Benchmark for Na2SiO2(OH)2·5H2O (P21)

### Volume
| source | value | notes |
|---|---|---|
| r2SCAN+rVV10 | 8.31 Å³/atom | calculated |
| experiment | 8.80 Å³/atom | diffraction |